First-principles data

PdAu3S4 (space group Cmmm) by DFT-r2SCAN => mass per unit volume 8.07 g/cm³, E_coh 3.40 eV/atom, total DOS at the Fermi energy 0.381 per eV per atom
orthorhombic Al1 As4 Na4 Nb1 (space group I222, #23) by DFT-r2SCAN => G 14 GPa, elastic modulus 36 GPa
triclinic Fe4 Ga1 Mn1(010) surface (space group P-1, #2) by DFT-r2SCAN => E_vac − EF 4.08 eV
rhombohedral As1 Hf1 N1 Zn1 (space group R-3m, #166) by DFT-r2SCAN => ΔEf -1.00 eV/atom
hexagonal BaO (baria) (space group P6_3/mmc, #194) by DFT-r2SCAN => average volume per atom 24.9 Å³ per atom
tetragonal P3 Pt7 Sc1 Y2(118) surface (space group I-4m2, #119) by DFT-r2SCAN => surface energy σ 1.38 J m⁻²
Co2B (space group Fddd) by DFT-r2SCAN => average volume per atom 8.6 Å³ per atom; vs experiment: Co2B (I4/mcm): volume 8.85 Å³/atom (diffraction)
monoclinic As1 Ga31 Mo1 Sb16 Sn7 Te8 (space group Cm, #8) by r2SCAN+rVV10 => mass per unit volume 5.52 g/cm³, decomposition energy (negative if stable) 83 meV/atom, E_coh 3.15 eV/atom, total DOS at the Fermi energy 0.00 per eV per atom
rhombohedral Au1 I12 Li1 Sc6(4-3-11) surface (space group R-3, #148) by r2SCAN+rVV10 => surface energy σ 0.32 J m⁻²
triclinic B1 C18 F15 O1 (space group P-1, #2) by r2SCAN+rVV10 => ΔEf -0.86 eV/atom
tetragonal Ba2 H2 Mg1 S2 (space group I4/mmm, #139) by DFT-HSE06 => computed bandgap energy 3.39 eV
TiNb3O6 (space group R-3) by DFT-r2SCAN => mass per unit volume 5.37 g/cm³, decomposition energy (negative if stable) -53 meV/atom, E_coh 6.89 eV/atom
tetragonal As1 P1 Zr1 (space group P4/nmm, #129) by DFT-r2SCAN => mass per unit volume 6.10 g/cm³, decomposition energy (negative if stable) 42 meV/atom, E_coh 4.98 eV/atom, total DOS at the Fermi energy 0.35 per eV per atom
CdIn3O5F (space group I212121) by r2SCAN+rVV10 => mass per unit volume 6.91 g/cm³, decomposition energy (negative if stable) 41 meV/atom, E_coh 4.34 eV/atom
tetragonal Al1 O6 W2 (space group P4_2/mnm, #136) by DFT-r2SCAN => computed bandgap energy 0.06 eV
tetragonal Ba1 O1 Sr1 Te1 (space group P4/nmm, #129) by DFT-r2SCAN => ΔEf -2.50 eV/atom
orthorhombic N1 Nd1 O2 Ti1 (space group P2_12_12_1, #19) by HSE06+D3 (remark: 4f levels left out) => computed bandgap energy 2.83 eV
orthorhombic Bi1 O4 Sc1 (space group Pca2_1, #29) by r2SCAN+rVV10 => average volume per atom 13.3 Å³ per atom
rhombohedral NiMoO4 (nickel(II) molybdate) (space group R-3, #148) by r2SCAN+U+rVV10 => K0 53 GPa
orthorhombic Cu7 K2 S6 Zn1 (space group Cmm2, #35) by DFT-r2SCAN => K0 50 GPa
triclinic Al1 Ga1 Nd1 O6 Tb1 (space group P-1, #2) by DFT-HSE06 (remark: 4f levels left out) => computed smallest direct gap 6.85 eV
rhombohedral Al3 Ga1 O6 (space group R-3, #148) by DFT-r2SCAN => G 145 GPa, elastic modulus 366 GPa
orthorhombic perovskite lutetium cobalt oxide by TASK => computed difference between the minimum direct gap and the fundamental gap with the TASK functional 0.00 eV
CsSc3Te4 (space group R-3m) by DFT-r2SCAN => mass per unit volume 5.29 g/cm³, decomposition energy (negative if stable) 39 meV/atom, E_coh 4.10 eV/atom, total DOS at the Fermi energy 0.55 per eV per atom